DFT results

r2SCAN+rVV10 predicts that Ra<sub>2</sub>YMoO<sub>6</sub> (Fm-3m, cubic) (+0.75% biaxial strain in the (001) plane) has an atomic volume of 15 A^3/atom.
When CoFe (Pm-3m) is measured, the volume is 11.66 Å³/atom (diffraction). HISS predicts that B2 CoFe has an atomic volume of 12 A^3/atom.
Measurements on Nb4N5 (I4/m) find a volume of 11.28 Å³/atom (diffraction). PET-MAD-S 1.6 (machine-learned potential) gives Nb<sub>4</sub>N<sub>5</sub> (I4/m, tetragonal) an atomic volume of 11 A^3/atom.
PET-OMat-S (machine-learned potential) gives CuAg<sub>3</sub>In<sub>2</sub> (P1, triclinic) an atomic volume of 19 A^3/atom.